monoclinic ZrHf₂TlS₆ (space group C2/m) was studied in r2SCAN meta-GGA, where its heat of formation equals -1.65 eV per atom.

Within r2SCAN meta-GGA, orthorhombic Pd₂BaSi (space group Pmmn) is found to have a heat of formation of -0.75 eV per atom.

Within DFT-LDA, trigonal BaCs₃H₅ (space group P3̄m1) is found to have a heat of formation of -0.40 eV per atom.

hexagonal AuCaSb (space group P6₃mc) was studied in r²SCAN+rVV10, where its heat of formation equals -0.91 eV per atom.

Within r²SCAN+rVV10, monoclinic PdFe₂S₆ (space group P2₁/c) is found to have a heat of formation of -0.42 eV per atom.

Within r²SCAN+rVV10, Zn2GaSe3Br (space group P1) is found to have a heat of formation of -0.82 eV per atom.

Within r2SCAN meta-GGA, trigonal Sn₃Ni₄Sc₃ (space group P3m1) is found to have a heat of formation of -0.64 eV per atom.

Within r2SCAN meta-GGA, OsZn2H6 (space group P21/c) is found to have a heat of formation of -0.04 eV per atom.

Within vdW-DF3-opt2, hexagonal PTeI (space group P6₃mc) is found to have a heat of formation of 0.03 eV per atom.

In the lab, YH2 (Fm-3m) shows a formation enthalpy of -219.6 kJ/mol (quoted from Khatamian and Manchester's Y-H assessment). δ-yttrium(II) hydride (non-spin-polarized) was studied in r2SCAN meta-GGA, where its heat of formation equals -0.80 eV per atom.

Within r2SCAN meta-GGA, In2Ti4N5 (space group P-3m1) is found to have a heat of formation of -1.39 eV per atom.

Within r²SCAN+rVV10, tetragonal Au₂BaI₄ (space group I4₁/a) is found to have a heat of formation of -0.85 eV per atom.

Within DFT (PBE), Ni4AuIn (space group F-43m) is found to have a heat of formation of 0.00 eV per atom.

Within r2SCAN meta-GGA, orthorhombic In₂RhYb (space group Cmcm) is found to have a heat of formation of -0.67 eV per atom.

Within r2SCAN meta-GGA, hexagonal Ca₃GeO₅ (space group P6₃mc) is found to have a heat of formation of -2.70 eV per atom.

Ag2SiO3 (space group P212121) was studied in r²SCAN+rVV10, where its heat of formation equals -1.60 eV per atom.

L12 AlHf₃ was studied in DFT (PBE), where its heat of formation equals -0.23 eV per atom.

Within optB86b-vdW, monoclinic Cu₂GeI₄ (space group C2/m) is found to have a heat of formation of -0.21 eV per atom.

Within r²SCAN+rVV10, monoclinic ZnBa₂Cl₆ (space group P2₁/c) is found to have a heat of formation of -2.47 eV per atom.

La2CI2 (space group R-3m) was studied in r²SCAN+rVV10, where its heat of formation equals -1.10 eV per atom.

Experimentally, Li2SiO3 (orthorhombic, Cmc21) has a formation enthalpy of -1649.5 kJ/mol (298.15 K). Within DFT (PBEsol), orthorhombic dilithium metasilicate (space group Aem2) is found to have a heat of formation of -2.57 eV per atom.

rhombohedral ordered Cs₀.₅Li₀.₅YO₂ (space group R3m) was studied in r2SCAN meta-GGA, where its heat of formation equals -2.98 eV per atom.

tetragonal ordered ZrIn₀.₅Ga₂.₅ (space group I4/mmm) was studied in r2SCAN meta-GGA, where its heat of formation equals -0.41 eV per atom.

ZrIr2 (space group I-42d) (no spin) was studied in r2SCAN meta-GGA, where its heat of formation equals -0.80 eV per atom.

tetragonal Co₄FeMnGe₂ (space group P4/mmm) was studied in r2SCAN meta-GGA, where its heat of formation equals -0.26 eV per atom.

tetragonal ThAuN (space group P4/nmm) (non-spin-polarized) was studied in r²SCAN+rVV10, where its heat of formation equals -1.43 eV per atom.

Within r2SCAN meta-GGA, tetragonal Co₂SmSi₂ (space group I4/mmm) is found to have a heat of formation of -0.72 eV per atom.

tetragonal Ir₂AcB₂ (space group I4/mmm) was studied in DFT (PBE), where its heat of formation equals -0.61 eV per atom.

orthorhombic CuPd₃NiBa₅ (space group Cmc2₁) was studied in r2SCAN meta-GGA, where its heat of formation equals -0.33 eV per atom.

triclinic NaSbCl₂F₄ (space group P1̄) was studied in r²SCAN+rVV10, where its heat of formation equals -2.22 eV per atom.

rhombohedral Al₂YLuO₆ (space group R3) was studied in r2SCAN meta-GGA, where its heat of formation equals -3.58 eV per atom.

Within r²SCAN+rVV10, orthorhombic CrLaSe₃ (space group Pnma) is found to have a heat of formation of -1.62 eV per atom.